Calculated properties

Formula & Symmetry & Theory & V/N [A^3/atom] & measured \\
\hline
CaIrAl$_{3}$Ga$_{3}$ & P4mm & r2SCAN & 18.8 & - \\
CaIn$_{2}$S$_{4}$ & I422 & r2SCAN & 24.6 & CaIn2S4 (Fd-3m): volume = 22.33 Å³/atom (diffraction) \\
ThSi2-type YSi$_{2}$ & I4$_{1}$/amd & PET-OMAD-S (machine-learned potential) & 18.7 & YSi2 (P6/mmm): volume = 17.71 Å³/atom (diffraction) \\
Ag$_{2}$SnS$_{2}$Te & Cmc2$_{1}$ & PBEsol & 26.2 & - \\
In$_{4}$AlAs$_{4}$Sb & Cm & PET-MAD-S 1.6+D3(BJ) (machine-learned potential) & 28.2 & - \\
HfSeHI & R3m & MACE-MPA-0+D3(BJ) (machine-learned potential) & 20.7 & - \\
Ti2Ta5 & I4/mmm & r2SCAN & 17.8 & - \\
Sr$_{2}$CaAsPO$_{8}$ & R3m & LDA & 12.3 & - \\
Ca$_{2}$Ta$_{2}$NiPd$_{11}$ & I4/mmm & N12 & 15.7 & - \\
SrPd$_{2}$AsP$_{3}$ & Imm2 & PBEsol & 19.8 & - \\
FeCoNi & Pnma & r2SCAN & 11.0 & - \\
SrCuAsF & P4/nmm & r2SCAN & 18.2 & - \\